DFT results

crystal	symmetry	system	functional	computed band gap [eV]	lab value
Mg2ZnO3	P-3m1	-3% [0001] uniaxial strain	GW (G0W0@PBE)	5.24	-
CuGaS2 (copper gallium disulfide)	Pmn21	-	AM05	0.00	CuGaS2 (chalcopyrite, I-42d): band gap 2.4 eV
HfNb3N4	R-3m	-	PW91	0.00	-
YInGa2Al2P6	Cm	-	HSE06@PBE	2.00	-
Ba2ZrSnO6	P4/mmm	-	HSE06@PBE	4.63	BaZr0.5Sn0.5O3 (alloy, Pm-3m): band gap 4.2 eV (UV-vis diffuse reflectance at room temperature)
MgZrOs2C4	P4mm	+2% biaxial strain in the (110) plane	GGA-PBE	0.00	-
ordered MgSn0.5Ge0.5O3	R3	under +0.75% shear between [0001] and [11-20]	GGA-PBE	2.99	-
HfS2 (hafnium disulphide)	P-3m1	cell parameters taken from HfSe2	rSCAN	1.60	unstrained HfS2 (P-3m1): band gap 1.96 eV (indirect)
Ba2TiSnO6	Fm-3m	+2.4% biaxial strain in the (001) plane, other dimensions held	r²SCANh	3.81	-
ordered Mg0.5Zn0.5GeO2	Pm	ordering with Pm symmetry, 42% of pairs unlike	HSE06@PBE	3.43	-
N-melilite La2Si3N4O3	-	-	PBE0	4.82	-
MnSi (manganese silicide)	F-43m	-	LDA	0.00	MnSi (P213): band gap 0 eV (a metal, no gap)
monoclinic hafnium dioxide	-	+2% [010] uniaxial strain	HSE06@PBE	5.83	unstrained HfO2 (monoclinic, P21/c): band gap 5.8 eV
ordered In0.5Ga0.5N	Pmc21	-	GGA-PBE	0.37	In0.5Ga0.5N (alloy, wurtzite, P63mc): band gap 1.75 eV (film, 295 K, optical absorption)
MgHgS2	R3m	-	GW (G0W0@PBEsol)	1.48	-
GeSi5C6	P31m	-	HSE06	3.27	-